DFT results

According to GFN1-xTB (tight binding), B3 BeSe (strained +3% in shear between [110] and [001]) has an E_strain of 4.199 meV atom⁻¹ and a shearing stress of 2.631 GPa.
According to PET-MAD-S 1.6 (machine-learned potential), hexagonal WMoN₂ [P6₃/mmc] ((0001) plane strained biaxially by -0.8%) has an average volume per atom of 10 Å^3/atom.
According to r2SCAN+D3(BJ), hexagonal NbPtS₂Se₂ [P6̄m2] has a density of 7.057 g/cm³, a mean nearest-neighbour (NN) spacing of 2.507 Å, a unit-cell parameter a of 3.423 Å, a c lattice constant of 11.82 Å and an average Pt-site bond length (6 nearest neighbors) of 2.523 Å.
At the MACE-MPA-0 (machine-learned potential) level, tetragonal ScZr₃Al₁₂ [P4mm] shows an average volume per atom of 17 Å^3/atom.
According to GFN1-xTB (tight binding), hexagonal AlB₅N₆ [P6̄2m] ((0001) plane strained biaxially by +3%) has an E_strain of 46.14 meV atom⁻¹ and an average in-plane stress (tensile positive) of 22.30 GPa.
At the GGA-PBEsol level, cubic Al₄SbAs₃ [P4̄3m] shows a compression modulus of 66 GPa.
According to GGA-PBE, orthorhombic ZnSiN2 [Pna21] (+1% biaxial strain in the (010) plane) has a lowest zone-center optical phonon frequency (negative if imaginary) of 137.3 cm-1, a mean electronic dielectric constant ε∞ of 5.182 and a directionally averaged long-wavelength refractive index of 2.276. As measured, ZnSiN2 (Pna21) has a refractive index of 2.18 (film, at 676.4 nm, in the basal plane, TM guided mode, assumed to be n_y).
According to GGA-PBEsol, wurtzite MgTe [P6₃mc] ((0001) plane strained biaxially by -1%) has a computed Eg of 2.3 eV. In experiments on unstrained MgTe (β, wurtzite, P63mc), the band gap is 3.49 eV (direct).
At the GGA-PBE level, Nb2Ta3Ru3 [R-3m] (at 12 GPa) shows a density of states within about 0.2 eV of the Fermi energy of 0.979 states/eV per atom.
At the DFT-LDA level, GaAlSb2 [P3m1] (-4.5% biaxial strain in the (11-20) plane) shows an average volume per atom of 27 Å^3/atom.
At the GGA-PBE level, tetragonal CaCdPF [P4/nmm] shows an elastic stiffness constant C33 of 76.64 GPa, an elastic stiffness constant C44 of 13.89 GPa, a Poisson's ratio from the Hill-averaged bulk and shear moduli of 0.325, a longitudinal sound velocity vl (polycrystalline) of 4.391 km/s, a polycrystalline shear wave velocity of 2.236 km/s and an elastic Debye temperature θD of 280.1 K.
At the GGA-PBEsol level, monoclinic CuS [C2/c] (remark: doubtful: the k-mesh, or the interpolation on it, may be too coarse) shows a mean carrier speed at the Fermi energy of 5.713 10⁵ m/s.
At the AM05 level, a 2D sheet of HfZrSe₂Te₂ (remark: doubtful) shows a density of states within about 0.2 eV of the Fermi energy of 0.194 states/eV per atom.
According to DFT-LDA, high-temperature cubic Ni₃Sn has a heat of formation of -0.2 eV atom⁻¹. Measurements on Ni3Sn (LT, P63/mmc) find a formation enthalpy of -99.6 kJ/mol (298 K, nominal composition Ni0.74Sn0.26, tin solution calorimetry).
At the AM05 level, monoclinic AlB₆N₄Sb₃ [Cm] shows an average volume per atom of 12 Å^3/atom.
At the SevenNet-l3i5 (machine-learned potential) level, trigonal WTaAl₁₀ [P312] shows an elastic stiffness constant C44 of 44.81 GPa.
According to GGA-PBEsol, monoclinic Cd₄S₂SeTe [Pm] (2 GPa) has an average volume per atom of 27 Å^3/atom.
According to PBE+U, tetragonal Rb₂NaFeF₅ [P4/mbm] has a unit-cell parameter a of 7.288 Å and a c lattice constant of 6.706 Å.
According to GGA-PBEsol, rock-salt CdTe [Fm-3m] (+1% biaxial strain in the (001) plane) has an average volume per atom of 27 Å^3/atom. Measurements on unstrained CdTe (F-43m) find a volume of 34.01 Å³/atom (diffraction).
According to PET-OMat-S (machine-learned potential), trigonal Ge₂Sc₂Te₅ [P3̄m1] (remark: doubtful: it includes the strain energy of another functional's geometry) has a heat of formation of -0.7 eV atom⁻¹.
According to GGA-PBEsol, ScInN2 [P3m1] (-3% biaxial strain in the (0001) plane, other dimensions held) has a static dielectric constant of 12.
According to PET-OMat-S (machine-learned potential), OsSb2 [Pnnm] (remark: without LO-TO splitting) has a highest phonon wavenumber at q = 0 (without LO–TO splitting) of 226 cm-1.
According to r2SCAN+D3(BJ), hexagonal NbReS₂Se₂ [P6̄m2] has a unit-cell parameter a of 3.341 Å, a c lattice constant of 12.08 Å, a density of 7.125 g/cm³ and a mean nearest-neighbour (NN) spacing of 2.489 Å.
According to optB88-vdW, zinc-blende GaAs [F-43m] (remark: without LO-TO splitting) has a highest phonon wavenumber at q = 0 (without LO–TO splitting) of 252 cm-1. As measured, GaAs (F-43m) has a highest zone-centre phonon of 269 cm⁻¹ (far-infrared ellipsometry).
According to PET-MAD-S 1.6 (machine-learned potential), PbCdSSe [P3m1] has an average volume per atom of 32 Å^3/atom.
At the SevenNet-0 (machine-learned potential) level, tetragonal SnSi₃ [P4̄m2] ((110) plane strained biaxially by +1%) shows a lowest zone-center optical phonon frequency (negative if imaginary) of 125.0 cm-1.
According to RPBE, Pt4Ni4Ge3Ti5 [Pm] has a density of states within about 0.4 eV of the Fermi energy of 0.643 states/eV per atom.
According to r²SCAN, tetragonal Ba₄PbSn₅O₁₅ [P4/mmm] (strained +6.75% in shear between [100] and [001]) has a mean nearest-neighbour (NN) spacing of 2.211 Å, a minimum first-shell coordination distance d_min of Ba of 2.828 Å and a longest Ba bond length in the first coordination shell of 3.021 Å.
At the HSE06@PBE level, antiferroelectric orthorhombic PbHfO₃ (uniaxially strained by +1% along [010]) shows a computed lowest direct bandgap of 3.706 eV. Experiment gives unstrained PbHfO3 (perovskite, Pbam) a band gap of 3.4 eV (optical measurement).
According to GGA-PBE, tetragonal CaTiO₃ perovskite has an average volume per atom of 11 Å^3/atom. When CaTiO3 (I4/mcm) is measured, the volume is 11.76 Å³/atom (298 K, diffraction).
At the GGA-PBE level, hexagonal Y₂GaAlO₆ [P6̄m2] shows an average volume per atom of 12 Å^3/atom.
At the HSE06@PBE level, Na4B2O5 [C2/c] (-1% biaxial strain in the (100) plane) shows a computed Eg of 5.5 eV.